When ZnAu2Sn (space group Fm-3m) is calculated with r2SCAN, the mean atomic volume is 19 Å³/atom.
We ran r2SCAN+SOC on ordered Hf$_{0.5}$Ti$_{0.5}$N (space group Pmma) and found that its mean atomic volume is 11 Å³/atom.
We ran PBEsol on Cu3Au-type Pt$_3$Mg and found that its mean atomic volume is 15 Å³/atom. Experiment gives Pt3Mg (P4/mmm) a volume of 14.00 Å³/atom (diffraction).
We ran EAM (force field) on Mg$_2$PtAg (space group Fm$\bar{3}$m) and found that its mean atomic volume is 19 Å³/atom.
When Ti$_6$HfNb$_2$In$_3$ (space group Cmmm) (+2.4% biaxial strain in the (001) plane) is calculated with PBEsol, the mean atomic volume is 18 Å³/atom.
We ran PET-MAD-S 1.6 (machine-learned potential) on Nb$_4$Co$_3$Ir (space group I4/mmm) and found that its mean atomic volume is 14 Å³/atom.
We ran mBEEF on ordered LiGa$_{0.5}$Al$_{0.5}$O$_2$ (space group I$\bar{4}$) and found that its mean atomic volume is 10 Å³/atom.
When Al$_4$CN$_2$O (space group I$\bar{4}$2m) (at 6 GPa) is calculated with r2SCAN, the mean atomic volume is 10 Å³/atom.
When HfTiSe2Te2 (space group P-3m1) (+1.5% uniaxial strain along [11-20]) is calculated with LDA, the mean atomic volume is 23 Å³/atom.
When Hf$_3$NbCN$_3$ (space group Pmm2) is calculated with PET-OMAD-S (machine-learned potential), the mean atomic volume is 11 Å³/atom.
When BeGePAs (space group I2$_1$2$_1$2$_1$) is calculated with HSE06, the mean atomic volume is 19 Å³/atom.
We ran PBEsol on ordered Hg$_{0.25}$Mg$_{0.75}$Se$_{0.75}$Te$_{0.25}$ (space group P3m1) and found that its mean atomic volume is 28 Å³/atom.
We ran PET-OMAD-S (machine-learned potential) on Ta$_2$NbWS$_6$ (space group R3) and found that its mean atomic volume is 17 Å³/atom.
When TaPt (space group P4/nmm) is calculated with MS-PBEl, the mean atomic volume is 16 Å³/atom.
We ran GFN1-xTB (tight binding) on ordered Ga$_{0.5}$Al$_{0.5}$P (space group P$\bar{4}$m2) and found that its mean atomic volume is 22 Å³/atom.
We ran WC on CsYSTe (space group R3m) and found that its mean atomic volume is 32 Å³/atom.
We ran OFR2 on CoPdCu2N (space group P4/mmm) and found that its mean atomic volume is 11 Å³/atom.
We ran r2SCAN on Ag2InSnSb2 (space group Cm) and found that its mean atomic volume is 24 Å³/atom.
When ordered MgAs$_{0.5}$P$_{1.5}$ (space group C2) is calculated with HSE06, the mean atomic volume is 22 Å³/atom.
When SrPtP (space group P$\bar{6}$m2) is calculated with PBEsol, the mean atomic volume is 22 Å³/atom.
When KAgSe (space group P4/nmm) is calculated with PET-OMAD-S (machine-learned potential), the mean atomic volume is 25 Å³/atom. In the lab, it shows a volume of 25.84 Å³/atom (diffraction).
When ordered Hf$_{0.5}$Zr$_{0.5}$GeO$_4$ (space group I$\bar{4}$m2) is calculated with vdW-DF3-opt2, the mean atomic volume is 12 Å³/atom.
We ran PBEsol on ZnO (space group R3m) and found that its mean atomic volume is 12 Å³/atom. In experiments on ZnO (P63mc), the volume is 11.90 Å³/atom (298 K, diffraction).
When W2AlGaS8 (space group Cm) is calculated with r2SCAN, the mean atomic volume is 19 Å³/atom.